## cubic nitrosonium hexafluoroarsenate (space group I2_13)
r²SCAN+rVV10 results
density: 3.27 g/cm3
energy above the lowest-energy combination of other phases: -72 meV atom⁻¹
cohesive energy Ec: 3.58 eV/atom

## triclinic copper vanadium oxide (Cu4VO5) (space group P1)
r²SCAN results
total magnetic moment per atom: 0.00 μB/atom

## AgPt3O6 (space group Cmmm)
r²SCAN results
remark: the magnetic order is undecided
largest atomic magnetic moment: 0.23 μ_B
magnetization: 0.06 T
abs((N_↑ − N_↓)/(N_↑ + N_↓)) at EF: 38 %
energy of the lowest non-ferromagnetic order relative to the ferromagnetic state: -1 meV per magnetic atom

## trigonal SbSe (space group P-3m1)
rev-vdW-DF2 results
volume per atom: 27.9 Å³/atom

## hexagonal hafnium beryllium arsenide (HfBeAs) (space group P-6m2)
r²SCAN+rVV10 results
computed band gap: 0.00 eV

## tapiolite iron(II) tantalate
r²SCAN+U results
frequency of the softest optical mode at the Brillouin-zone center: 36 cm^-1

## ZrBeGe (space group P63/mmc), spin-orbit: if heavy
phonons alone in r²SCAN, at 300 K results
phonon contribution to the electrical resistivity at room temperature: 16.15 uOhm cm
electron mean free path λ at room temperature (r2SCAN, with any SOC correction): 30.8 nm

## tetragonal lanthanum platinum oxide (LaPt2O4) (space group P4_2/mmc)
r²SCAN results
density: 9.73 g/cm3
cohesive energy Ec: 5.54 eV/atom
density of states at the Fermi energy: 0.354 per eV per atom

## triclinic mercury tin fluoride (HgSnF6) (space group P-1)
r²SCAN results
heat of formation: -2.29 eV/atom

## rhombohedral beryllium aluminum niobium oxide (Be2AlNbO6) (space group R-3), temperature: 600
Boltzmann equation in r²SCAN results
Tr(κL)/3 (r2SCAN, T = 600 K): 7 W/m·K
r2SCAN BTE phonon thermal conductivity κph in the direction of poorest heat conduction at 600 K: 6.19 W/m·K
max-to-min anisotropy ratio of the phonon thermal conductivity at 600 K from r²SCAN BTE calculations: 1.20
average phonon broadening relative to mode frequency at 600 K from the BTE with the r2SCAN functional: 2.90 %
proportion of κL due to wave-like phonon tunnelling at 600 K (Boltzmann equation, r2SCAN): 13.00 %

## hexagonal sodium zinc oxide (Na6ZnO4) (space group P6_3mc)
r²SCAN results
total magnetic moment per atom: 0.00 μB/atom

## monoclinic Ca2AlSbO6 (space group P2_1/c), (001) face
r²SCAN results
E_surf: 1.50 J/m2

## ZnInON (space group Pca21)
perturbation theory (r²SCAN) results
electronic contribution to the dielectric constant as entered in AMSET: 6.8

## cubic intermetallic PrScPt4 (space group F-43m)
r²SCAN results
shear modulus G: 58 GPa
Young modulus: 157 GPa

## rhombohedral intermetallic Ba2SrPd2 (space group R-3), (10-11) face
r²SCAN results
E_surf: 0.43 J/m2

## forsterite (magnesium orthosilicate)
r²SCAN+rVV10 results
volume per atom: 10.2 Å³/atom
lab value: volume 10.33 Å³/atom (298 K, diffraction)